When cubic CdO in Fm-3m, #225 (+2% (001) biaxial strain, out-of-plane dimension fixed) is calculated with vdW-DF3-opt1, the density of states within about 0.2 eV of the Fermi level is 0.237 states/eV per atom and the mean Fermi velocity is 2.244 10⁵ m/s. When TiMo2AlC2 in P63/mmc is calculated with r2SCAN+SOC, the volume is 12.1 Å³ per atom. When tetragonal Pt<sub>7</sub>Ti in I4/mmm, #139 ((001) in-plane biaxial strain of +1%) is calculated with BEEF-vdW, the volume is 15.9 Å³ per atom. We ran HSE03 on orthorhombic Ga<sub>3</sub>Pt<sub>5</sub> in Pbam, #55 and found that its density of states within about 0.4 eV of the Fermi level is 0.246 states/eV per atom. We ran HSE06 hybrid DFT on tetragonal NbKO<sub>3</sub> in P4mm, #99 (remark: doubtful) and found that its hole mass (harmonic mean over directions) is 1.417 m_e. We ran r2SCAN meta-GGA on MoCo4Al5 in P4/mmm (-3% biaxial strain in the (100) plane) (remark: doubtful: the average over energy may be far from the value at the Fermi level itself, and can even change the other way) and found that its density of states within about 0.2 eV of the Fermi level is 0.549 states/eV per atom. We ran r2SCAN+rVV10 on Nb2SSeTe2 in P3m1, #156 and found that its lattice constant a is 3.547 Å, its lattice constant c is 26.76 Å, its density is 6.288 g/cm³, its mean distance to the nearest neighbour is 2.626 Å, its shortest distance from Se to its first shell of neighbours is 2.587 Å and its longest distance from Se to its first shell of neighbours is 2.588 Å. Experimentally, In2O3 (R-3c) at ambient pressure has a volume of 12.61 Å³/atom (diffraction). When monoclinic In<sub>2</sub>O<sub>3</sub> in C2/m, #12 (under 8 GPa) is calculated with PET-OMAD-S (machine-learned potential), the volume is 11.8 Å³ per atom. We ran DFT (PBEsol) on orthorhombic PdCs<sub>2</sub>S<sub>2</sub> in Cmc2<sub>1</sub>, #36 and found that its volume is 29.0 Å³ per atom. When tetragonal CdBa<sub>2</sub>Se<sub>2</sub>F<sub>2</sub> in P-4m2, #115 is calculated with DFT (PBEsol), the elastic constant C33 is 61.24 GPa, the elastic constant C44 is 31.41 GPa, the Poisson's ratio (Hill average) is 0.287, the longitudinal speed of sound in a polycrystal is 3.817 km/s, the transverse speed of sound in a polycrystal is 2.086 km/s and the elastic Debye temperature is 239.3 K. We ran PET-MAD-S 1.6 (machine-learned potential) on rhombohedral Li<sub>6</sub>SrF<sub>8</sub> in R-3, #148 and found that its formation energy is -3.33 eV per atom. When rhombohedral YOI in R-3m, #166 ((0001) in-plane biaxial strain of +1.2%) is calculated with rev-vdW-DF2, the hole mass (harmonic mean over directions) is 0.750 m_e, the energy relative to the unstrained cell is 2.711 meV/atom and the mean in-plane stress, positive in tension is 1.583 GPa. We ran DFT (PBEsol) on tetragonal Al<sub>5</sub>Pt<sub>2</sub>Ir<sub>3</sub> in P4/mmm, #123 ((001) in-plane biaxial strain of +1%) (remark: doubtful) and found that its energy relative to the unstrained cell is 1.948 meV/atom. In the lab, unstrained WZnO4 (P2/c) shows a volume of 11.07 Å³/atom (293 K, diffraction). When monoclinic WZnO<sub>4</sub> in P2/c, #13 ((010) in-plane biaxial strain of -2%) is calculated with PET-MAD-S 1.6+D3(BJ) (machine-learned potential), the volume is 10.6 Å³ per atom. When orthorhombic SnWTi<sub>2</sub> in Cmcm, #63 (+0.75% [010]/[001] shear strain) is calculated with PET-OMat-S (machine-learned potential), the energy relative to the unstrained cell is 0.166 meV/atom and the shear stress is 0.408 GPa. We ran HSE06 hybrid DFT on tetragonal AlCr<sub>4</sub> in I4/m, #87 and found that its density of states within about 0.2 eV of the Fermi level is 0.436 states/eV per atom, its shear modulus (Hill average) is 144.4 GPa, its Young's modulus (Hill average) is 361.3 GPa, its elastic constant C11 is 421.4 GPa, its elastic constant C12 is 157.6 GPa and its elastic constant C13 is 141.2 GPa.